With PBEsol+DMFT, we obtain for MnAl (space group P4/mmm) (-1.5% uniaxial strain along [001]) a long-time d-shell moment in the paramagnet (maximum over sites) of 2.219 μ_B and a maximum equal-time d-shell moment of 2.734 μ_B.
With r2SCAN, we obtain for NbV4Co (space group F-43m) (remark: doubtful) an atomic volume of 14 Å³/atom.
Calculations on Sc2SeTe2 (space group R-3m) (+0.8% biaxial strain in the (0001) plane) with sX-LDA yield a calculated electronic band gap of 0.7 eV.
With mBJ, we obtain for Sr6N2BiSb (space group Fm-3m) a reciprocal of the direction-averaged inverse hole effective mass of 0.303 m0.
With LDA, we obtain for BaNiCl6 (space group R-3m) a calculated electronic band gap of 0.0 eV.
Calculations on HfSnO4 (space group Pnc2) with PBEsol yield a conduction-band effective mass of 0.42 m0.
Calculations on TiRu4NiAl2 (space group R-3m) with r2SCAN yield a ΔHf of -0.6 eV atom⁻¹.
Calculations on IrIn2BiO8 (space group Cmmm) (-0.8% biaxial strain in the (001) plane) with r2SCAN yield a net magnetic moment μ of 0.2 μB/atom.
Calculations on MgCoIrSn (space group F-43m) (on the lattice of MgRuIrSn) with LDA yield a calculated electronic band gap of 0.0 eV.
With MS-B86bl, we obtain for Sc3As2Se (space group P-3m1) an atomic volume of 21 Å³/atom.
Calculations on Na3GaI4 (space group I4/mmm) (-1.5% uniaxial strain along [110]) with AM05 yield an elastic strain energy of 0.441 meV/atom and a longitudinal stress in uniaxial tension (+) or compression (−) of -0.276 GPa.
Calculations on Ca2I3Br (space group P-3m1) with PBEsol yield an elastic stiffness coefficient c44 of 7.22 GPa.
With r2SCAN, we obtain for AgZn5 (space group F-43m) a density of electronic states g(E) within roughly 0.2 eV on either side of the Fermi level of 0.274 states/eV per atom.
With r²SCAN+D4, we obtain for C2N2Se3 (space group Pnma) (at 3 GPa) an atomic volume of 18 Å³/atom. In experiments on C2N2Se3 (Pnma) at ambient pressure, the volume is 21.32 Å³/atom (125 K, diffraction).
With r²SCAN+D3(BJ), we obtain for Pt3NiS8 (space group R-3m) (+1.6% biaxial strain in the (10-10) plane) an atomic volume of 20 Å³/atom.
Calculations on Nb11Cr (space group Cmmm) with PET-OMat-S (machine-learned potential) (remark: without LO-TO splitting) yield a highest-frequency Γ mode without LO–TO splitting of 230 cm⁻¹.
With SOGGA11-X, we obtain for GeSeS (space group P-4m2) a calculated electronic band gap of 2.8 eV.
With LDA, we obtain for D022 VPt3 a ΔHf of -0.5 eV atom⁻¹. In experiments on VPt3 (I4/mmm), the formation enthalpy is -110 kJ/mol (direct synthesis calorimetry at 1473 K).
Calculations on Ba4CoAu (space group C2/m) with MACE-MPA-0 (machine-learned potential) yield a ΔHf of 0.0 eV atom⁻¹.
Calculations on Ru3Si (space group Fm-3m) with HSE06 yield a calculated electronic band gap of 0.0 eV.
Calculations on Y2AuMg (space group Fm-3m) (-1% biaxial strain in the (111) plane) with r2SCAN yield a cell length a of 7.307 angstrom, a theoretical density of 6.797 g cm⁻³, an average nearest-neighbor distance ⟨dNN⟩ of 3.150 angstrom, a smallest first-neighbour distance of gold of 3.148 angstrom, a distance from gold to the furthest atom in its first coordination sphere of 3.211 angstrom and a strain perpendicular to the (111) plane of 0.714 %.
With PBEsol, we obtain for ZnRhTe (space group F-43m) an incompressibility of 121 GPa.
Calculations on Co3Al2 (space group R-3m) with v2-sregTM yield a density of electronic states g(E) within roughly 0.2 eV on either side of the Fermi level of 0.798 states/eV per atom, a spin polarization near EF of -54.43 % and a maximum spin magnetic moment on a single atom of 1.071 μ_B.
With LDA+U, we obtain for Cs2FeF5 (space group P4/mmm) (on the lattice of Rb2FeF5) a net magnetic moment μ of 0.0 μB/atom.